Calculated properties

Q: What does PBE give for Hf1 N4 Zr3 (I4/mmm, no. 139)?
A: The near-Fermi-level density of states (DOS, window half-width ≈ 0.4 eV) is 0.330 states/eV per atom.

In the lab, undoped CdS (wurtzite, P63mc) shows a band gap of 2.45 eV (direct).
Task: estimate the PBEsol result for Sb substituting for S in wurtzite CdS (P63mc) (1 in 18) (remark: doubtful: the moment doesn't fit the electron count, so bands are partly filled on this k-mesh).
Answer: calculated largest E$_{g}$ near the Fermi energy 0.497 eV and calculated energy gap between occupied and unoccupied states 0.000 eV

Task: estimate the PBE result for a (010) slab of Ge2 N2 O1 (Cmc2$_{1}$, no. 36) (11.7 Å thick layer).
Answer: electron affinity 4.89 eV

Task: estimate the PBE result for the V$_{O}^{0}$ defect (site 1 of 4) in Al1 Cd1 In1 O4 (R3m, no. 160) (28 atoms per supercell).
Answer: mean radial displacement of the defect's first coordination shell (positive outward) -0.089 Å and maximum host-atom displacement 0.371 Å

In experiments on bulk In (I4/mmm), the band gap is 0 eV (a metal, no gap).
Q: What does PBE give for a (110) slab of bcc In (10.5 Å thick layer)?
A: The calculated energy band gap is 0.00 eV.

Q: What does PBEsol give for the V$_{Hf}^{0}$ defect in Hf1 O4 Si1 (F$\bar{4}$3m, no. 216) (24 atoms per supercell)?
A: The mean radial displacement of the defect's first coordination shell (positive outward) is 0.173 Å and the maximum host-atom displacement is 0.820 Å.

Task: estimate the PBE+D3(BJ) result for the Sb$_{Se}$ defect (site 3 of 3) in Pt3 S1 Se3 Te2 (P3m1, no. 156) (substituted fraction x = 1/12).
Answer: lattice parameter a 3.855 Å, c-axis lattice parameter 14.62 Å, average distance from the dopant site to its 3 nearest neighbors 2.652 Å and volume change per atom 0.687 %

Task: estimate the PBEsol result for Cd2SSe (P-4m2).
Answer: elastic tensor component C$_{44}$ 23.84 GPa, Hill-averaged Poisson ratio 0.369, polycrystalline longitudinal elastic wave velocity v$_{l}$ 3.866 km s⁻¹, shear sound speed (polycrystalline) 1.764 km s⁻¹ and Debye temperature from elastic constants 198.6 K

Task: estimate the PBE result for the V$_{Si}^{0}$ defect (site 3 of 3) in O25 P6 Si5 (R$\bar{3}$, no. 148) (36 atoms per supercell).
Answer: total spin moment per cell 4 μ_B and largest local magnetic moment (spin contribution) 0.541 μ_B

Task: estimate the r²SCAN result for a (11$\bar{2}$0) slab of C3 N1 Ti4 (R$\bar{3}$m, no. 166) (7.6 Å thick layer) (remark: doubtful: it includes the strain energy of another functional's geometry).
Answer: surface energy per unit area 3.70 J m-2

Task: estimate the optB88-vdW result for a two-dimensional crystal of α-TiBr$_{3}$ (2-layer-thick film).
Answer: total magnetic moment per atom 0.25 μ_B/atom

Q: What does PBEsol give for the Li$_{Pb}$ defect (next to 5 S and 1 Te) in Pb7 S5 Te2 (P$\bar{1}$, no. 2) (substituted fraction x = 1/14)?
A: The lattice parameter a is 4.218 Å, the lattice parameter b is 7.374 Å, the c-axis lattice parameter is 12.78 Å, the average distance from the dopant site to its 6 nearest neighbors is 2.933 Å and the volume change per atom is -2.205 %.

Q: What does LDA give for a (100) slab of Al4 As2 In1 P3 (Imm2, no. 44) (4.0 Å thick layer) (remark: doubtful: it includes the strain energy of another functional's geometry)?
A: The surface energy per unit area is 0.79 J m-2.

Task: estimate the PBE result for Ge2 Se1 Sn2 Te3 (Cm, no. 8) (remark: doubtful: the gap is so narrow that the bands may be inverted).
Answer: CBM effective mass 0.24 m_e

Task: estimate the SevenNet-0 (machine-learned potential) result for Co2 Fe1 Pd3 (Cm, no. 8) (remark: doubtful: it relaxed to a cell whose proportions differ from the given one's by over 8%).
Answer: E$_{form}$ 0.05 eV per atom

Task: estimate the LDA result for the V$_{Nb}^{0}$ defect in A15 Nb$_{3}$Ge (32-atom supercell, Nb-rich conditions).
Answer: defect formation enthalpy ΔH$_{f}$ 1.99 eV

Task: estimate the PBEsol result for a two-dimensional crystal of Ga6 S1 Se5.
Answer: geometric thickness (center to center of the outermost atoms) 4.846 Å, lattice parameter a 6.450 Å and mean separation ⟨d⟩ between gallium and its 4 closest neighbors 2.447 Å

Task: estimate the PBEsol result for a (010) slab of Ga1 N4 Sc1 Y2 (Cm, no. 8) (8.1 Å thick layer).
Answer: VBM depth below vacuum 3.45 eV

Task: estimate the CHGNet 0.3.0 (machine-learned potential) result for a (100) slab of Bi1 O4 V1 (P4/nbm, no. 125) (8.4 Å thick layer).
Answer: surface energy per unit area 0.18 J m-2

Q: What does RPBE give for the (11-20) surface of InGa4Sb5 (R3m) (6.6 Å film) (remark: doubtful: it includes the strain energy of another functional's geometry)?
A: The surface energy per unit area is 0.34 J m-2.

In experiments on GaTe0.5Se0.5 (alloy, monoclinic, C2/m), the band gap is 1.8 eV (nanostructure, photoluminescence).
Q: What does PBEsol+D3(BJ) give for Ga2 Se1 Te1 (P3m1, no. 156)?
A: The calculated minimum direct band gap is 0.187 eV.

Task: estimate the r²SCAN result for a film, in (100) orientation, of As1 La1 Mn1 (approximately 8 Å thick, indexed in the unit cell of the ordered structure).
Answer: near-Fermi-level density of states (DOS, window half-width ≈ 0.2 eV) 0.769 states/eV per atom, spin polarization near the Fermi level -24.28 % and largest local magnetic moment (spin contribution) 2.636 μ_B

Task: estimate the r²SCAN result for a neutral As-on-Zn antisite in β-BaZn2As2 (I4/mmm) (25-atom cell, from the pure elements) (remark: doubtful: it includes the strain energy of another functional's geometry).
Answer: defect formation enthalpy ΔH$_{f}$ 2.72 eV

Q: What does PET-OMat-S (machine-learned potential) give for Ge1 Ni4 Si3 (Pm, no. 6)?
A: The E$_{form}$ is -0.42 eV per atom.

Task: estimate the PBEsol result for As1 Ga1 In1 P1 (R3m, no. 160).
Answer: lattice parameter a 4.068 Å and c-axis lattice parameter 20.14 Å

Q: What does r²SCAN give for the Te$_{Se}$ defect (next to 3 Mo) in Mo1 S2 Se2 W1 (P3m1, no. 156) (substituted fraction x = 1/8) (remark: doubtful: it includes the strain energy of another functional's geometry)?
A: The ΔE$_{sub}$ is 0.88 eV.

Q: What does MACE-MPA-0 (machine-learned potential) give for a (10$\bar{1}$0) slab of Co1 Ge2 (P$\bar{3}$m1, no. 164) (10.5 Å thick layer)?
A: The surface energy per unit area is 0.36 J m-2.

Task: estimate the SevenNet-0 (machine-learned potential) result for the Hg$_{Ga}$ defect in Ga1 In3 O6 (R3, no. 146) (substituted fraction x = 1/4).
Answer: ΔE$_{sub}$ 4.62 eV

Q: What does MACE-MPA-0+D3(BJ) (machine-learned potential) give for Hg1 S2 Zn1 (Cm, no. 8)?
A: The arithmetic mean of the Voigt and Reuss shear moduli is 20.26 GPa, the E$_{Hill}$ is 55.19 GPa and the Hill-averaged Poisson ratio is 0.362.

Task: estimate the PBE result for the Mn$_{Co}$ defect (site 4 of 8) in Co8 Nb2 Ni1 Ta1 (Pmm2, no. 25) (12.5% Mn doping).
Answer: lattice parameter a 3.639 Å, lattice parameter b 3.667 Å, c-axis lattice parameter 10.95 Å, average distance from the dopant site to its 12 nearest neighbors 2.591 Å and volume change per atom 0.543 %

Q: What does PBE+D3(BJ) give for a sheet of Ge2CO2 (I-4m2) (2 layers)?
A: The cleavage energy is 0.38 J m-2.

Task: estimate the HSE06@PBE result for Mo1 Se1 Te3 W1 (P3m1, no. 156).
Answer: calculated largest E$_{g}$ near the Fermi energy 1.084 eV and calculated energy gap between occupied and unoccupied states 1.084 eV